Calculated properties

With PBEsol+D3, we obtain for chalcopyrite CuBSe2 [I-42d] (-1.5% uniaxial strain along [001]) a strain energy of 0.868 meV per atom and a σ (uniaxial, tension positive) of -1.074 GPa.
With r2SCANh, we obtain for tetragonal CdP2 (cadmium phosphide) [I4122] a calculated electronic band gap of 1.47 eV. When CdP2 (P43212) is measured, the band gap is 2.02 eV (single crystal, 293 K).
Calculations on Au2ZnGeTe4 [I-4] with BLYP yield a mean atomic volume of 33.5 Å³ per atom.
Calculations on trigonal AlAsSiS [P3m1] (lattice fixed to that of AlPSiS) with GAM yield a calculated electronic band gap of 1.27 eV.
Calculations on monoclinic Sn2ZnN (tin zinc nitride) [C2/m] with DFT (LDA) yield an average DOS within approximately ±0.2 eV of the Fermi level of 0.311 states/eV per atom and an average band velocity magnitude at E_F of 9.190 10⁵ m/s.
Calculations on trigonal ScInW2O8 (scandium indium tungsten oxide) [P-3m1] (at 6 gigapascals) with DFT-HSE06 yield a calculated electronic band gap of 3.30 eV.
With DFT-PBEsol, we obtain for Al4PAs3 [Pmm2] an ε(0) of 11.3.
With DFT-r2SCAN, we obtain for orthorhombic WTi3C4 (tungsten titanium carbide) [Pmm2] a theoretical density of 7.277 g/cc, an average nearest-neighbour interatomic distance of 2.168 Å, an a-axis lattice constant of 2.745 Å, a b-axis lattice constant of 6.008 Å, a unit-cell parameter c of 5.195 Å and a ⟨d⟩ from the Ti site to its 6 NNs of 2.231 Å.
With DFT-HSE06, we obtain for tetragonal ordered Sn0.3Si0.7 [I-4m2] (ε_[110] = +3%, uniaxial) a mean atomic volume of 24.3 Å³ per atom.
Calculations on trigonal Sn4Ge7Si [P3m1] (-3% (0001) biaxial strain) with MACE-MPA-0 (machine-learned potential) yield a strain energy of 17.03 meV per atom and a mean in-plane stress σ_∥ (positive = tensile) of -3.441 GPa.
Calculations on rhombohedral ordered GeSe0.5Te0.5 [R3m] with DFT (LDA) yield a formation enthalpy of -0.10 eV per atom.
With DFT-r2SCAN, we obtain for TiNi2Al [Fm-3m] a mean atomic volume of 12.5 Å³ per atom.
With BEEF-vdW, we obtain for tetragonal ordered Mg0.5Cd0.5SiP2 [I-4] a mean atomic volume of 21.5 Å³ per atom.
Calculations on monoclinic ScVO4 (scandium vanadium oxide) [C2/m] with M05-2X yield a calculated smallest direct gap of 7.367 eV. Experimentally, ScVO4 (I41/amd) has an optical gap of 3.49 eV (77 K, lowest band of the luminescence excitation spectrum).
Calculations on trigonal ordered In0.5Ga0.5S0.75Se0.25 [P3m1] with rVV10 yield a mean atomic volume of 25.7 Å³ per atom.
With PBEsol+DMFT, we obtain for LiNbO3-type ZnTiO3 a calculated electronic band gap of 3.85 eV. In the lab, ZnTiO3 (R-3) shows a band gap of 3.1 eV.
With DFT-HSE06, we obtain for cubic ordered Hf0.5Zr0.5Co2 [F-43m] (remark: doubtful: it includes the strain energy of another functional's geometry) a formation enthalpy of 0.20 eV per atom.
Calculations on cubic intermetallic SrLaAgSn [F-43m] with DFT-PBEsol yield a formation enthalpy of -0.53 eV per atom.
With DFT-PBEsol, we obtain for orthorhombic In2Ga3P3Te3 [Pmm2] a Θ_D (elastic) of 249.0 K.
Calculations on trigonal SrMg5Sb4 (strontium magnesium antimonide) [P-3m1] with r2SCAN0 yield a calculated smallest direct gap of 2.744 eV.
Calculations on rhombohedral SnSb2Te4 [R-3m] (+2.4% biaxial strain parallel to (0001), zero out-of-plane strain) with rVV10 yield a strain energy of 10.57 meV per atom and a mean in-plane stress σ_∥ (positive = tensile) of 1.963 GPa.
Calculations on tetragonal ordered AlAs0.8Sb0.2 [I-4m2] with PBEsol+D3(BJ) (remark: doubtful) yield a direction-averaged hole mass m_h (harmonic mean) of 0.239 m_0.
With DFT (LDA), we obtain for tetragonal Ag2RbPS4 [I-42m] a calculated smallest direct gap of 1.810 eV.
With DFT-r2SCAN, we obtain for trigonal LiLuTe2 (lithium lutetium telluride) [P-3m1] an a-axis lattice constant of 4.246 Å, a unit-cell parameter c of 7.106 Å, a theoretical density of 6.540 g/cc, an average nearest-neighbour interatomic distance of 3.027 Å and an average distance from Lu to its 6 nearest neighbors of 3.026 Å.
Calculations on orthorhombic Li2SnS3 (lithium tin sulfide) [Imm2] with DFT-PBEsol yield an ε(0) of 7.8.
With vdW-DF3-opt1, we obtain for monoclinic AgBS2 [C2/c] a mean atomic volume of 18.6 Å³ per atom.
Calculations on trigonal K3Ta2BiO9 (potassium tantalum bismuth oxide) [P-3m1] (+0.75% (0001) biaxial strain) with DFT-HSE06 yield an a-axis lattice constant of 5.745 Å, a unit-cell parameter c of 6.951 Å, a theoretical density of 6.955 g/cc, an average nearest-neighbour interatomic distance of 2.167 Å, a shortest center-to-vertex distance in the O coordination polyhedron of 1.983 Å and a maximum distance from O to its first-shell neighbors of 2.083 Å.
With TASK, we obtain for SnGeS4 [Pc] (remark: doubtful) a direction-averaged hole mass m_h (harmonic mean) of 1.020 m_0.
Calculations on tetragonal ordered Mg0.75Zn0.25O [P4/mmm] with DFT-r2SCAN yield an energy per atom referenced to the Pm-3m structure of 1.79 meV per atom.
Calculations on rhombohedral SrCO3 [R3m] (ε_[0001] = +0.75%, uniaxial) with DFT-r2SCAN (remark: without LO-TO splitting) yield a maximum zone-center phonon frequency (no LO-TO splitting) of 1437 cm⁻¹. When unstrained SrCO3 (Pnma) is measured, the highest zone-centre phonon is 1546 cm⁻¹ (298 K, Raman spectroscopy).
Calculations on valentinite (Sb2O3) with DFT (LDA) (remark: doubtful: it includes the strain energy of another functional's geometry) yield a formation enthalpy of -1.63 eV per atom. Experiment gives it a formation enthalpy of -708.6 kJ/mol (valentinite, 298.15 K).
With PET-OMat-S (machine-learned potential), we obtain for trigonal intermetallic BaSc3Al8 [P3m1] a mean atomic volume of 20.2 Å³ per atom.